Computed values

RPBE predicts that CuLaO$_4$Sr [I4mm, #107] has a density of states within about 0.2 eV of the Fermi level of 0.272 states/eV per atom. non-SCC DFTB (tight binding) predicts that 4H-silicon carbide (+2.4% biaxial strain parallel to (0001), zero out-of-plane strain) (remark: without LO-TO splitting) has a top optical phonon of 754 cm⁻¹. As measured, unstrained SiC (3-layer polytype, F-43m) has a highest zone-centre phonon of 795 cm⁻¹ (Raman). PET-MAD-S 1.6 (machine-learned potential) predicts that GaLiPd$_2$ [Fm$\bar{3}$m, #225] (in the unit cell of LiPd$_2$Sn) (remark: without LO-TO splitting) has a top optical phonon of 327 cm⁻¹. MACE-MPA-0 (machine-learned potential) predicts that Ru$_2$TiW [Pmma, #51] has a lowest optical phonon at the zone centre (negative if imaginary) of 49.44 cm⁻¹. GGA-PBE predicts that AlBN$_2$ [P3m1, #156] has a calculated smallest direct gap of 4.759 eV. HSE predicts that lonsdaleite (carbon) [P6$_3$/mmc, #194] has a calculated smallest direct gap of 6.349 eV. Measurements on C (diamond) find a smallest direct gap of 7.3 eV (E0' transition). GGA-PBEsol predicts that K2AgSbCl6 [Fm-3m] (at 1 GPa) has a lattice constant a of 10.36 Å, a density of 3.106 g/cm³, a mean distance to the nearest neighbour of 2.798 Å, a shortest distance from K to its first shell of neighbours of 3.664 Å, a longest distance from K to its first shell of neighbours of 3.664 Å and a change in volume of -2.862 %. EAM (force field) predicts that 4H-Cu [P63/mmc] (+1.5% uniaxial strain along [11-20], other dimensions held) has an energy relative to the unstrained cell of 1.731 meV/atom and a uniaxial stress, positive in tension of 3.046 GPa. PBE+D3(BJ) gives Sc$_2$SeTe$_2$ [Cm, #8] a volume of 24.0 Å³ per atom. r²SCAN gives Cd$_5$HgSe$_3$Te$_3$ [Cm, #8] (+1% [100] uniaxial strain) a calculated band gap of 0.28 eV. GGA-PBEsol predicts that CrNaSe$_2$ [R$\bar{3}$m, #166] has a volume of 20.2 Å³ per atom. Experiment gives it a volume of 20.50 Å³/atom (300 K, diffraction). GGA-PBEsol predicts that KOs$_2$S$_6$ [Fd$\bar{3}$m, #227] (external pressure of 8 GPa) has a calculated band gap of 0.00 eV. GGA-PBEsol predicts that CIn$_2$NTi$_4$ [P$\bar{3}$m1, #164] (+3% strain along [11$\bar{2}$0], no Poisson relaxation) has a density of states within about 0.2 eV of the Fermi level of 0.393 states/eV per atom, an energy relative to the unstrained cell of 10.65 meV/atom and a uniaxial stress, positive in tension of 7.922 GPa. RPBE predicts that Cd3InPAs2 [P-6m2] has a density of states within about 0.2 eV of the Fermi level of 0.546 states/eV per atom. GGA-PBEsol predicts that As$_2$FePdSe$_2$ [P2$_1$, #4] (sheared by +1.5% between the [100] and [010] axes) has an energy relative to the unstrained cell of 0.814 meV/atom and a shear stress of 1.043 GPa. MACE-MPA-0 (machine-learned potential) gives ordered AlP$_{0.75}$As$_{0.25}$ [R3m, #160] (sheared by +2.25% between the [1$\bar{1}$00] and [0001] axes) an energy relative to the unstrained cell of 1.262 meV/atom and a shear stress of 0.847 GPa. GGA-PBEsol gives ordered Sn$_{1.5}$Ge$_{0.5}$SiN$_4$ [Pm, #6] (under biaxial strain of -1.2% in the (001) plane) an energy relative to the unstrained cell of 3.188 meV/atom and a mean in-plane stress, positive in tension of -2.913 GPa. vdW-DF gives Sr2CuO4 [I4/mmm] (+3% uniaxial strain along [001], other dimensions held) an energy relative to the unstrained cell of 6.471 meV/atom and a uniaxial stress, positive in tension of 4.410 GPa. r²SCAN gives Zr2CN [R-3m] (+1.5% biaxial strain in the (0001) plane, other dimensions held) a density of states within about 0.2 eV of the Fermi level of 0.243 states/eV per atom and a mean Fermi velocity of 8.465 10⁵ m/s. GGA-PBEsol gives magnesium metastannate [R32, #155] a bulk modulus of 157 GPa. r²SCAN gives ordered Mg$_{0.5}$Cd$_{0.5}$S$_{0.5}$Se$_{0.5}$ [P3m1, #156] a lowest optical phonon at the zone centre (negative if imaginary) of 59.05 cm⁻¹, a mean electronic relative permittivity of 4.888 and a long-wavelength refractive index (mean over directions) of 2.211. GGA-PBEsol predicts that LaY3O6 [R3] (+2.4% biaxial strain in the (0001) plane, other dimensions held) has an energy relative to the unstrained cell of 18.85 meV/atom and a mean in-plane stress, positive in tension of 8.324 GPa. PBE+SOC gives BaO$_6$PbZr$_2$ [Pmm2, #25] a mean electron mass of 1.00 electron masses. LDA predicts that LaY [R3m] (at 4 GPa) has a volume of 28.4 Å³ per atom.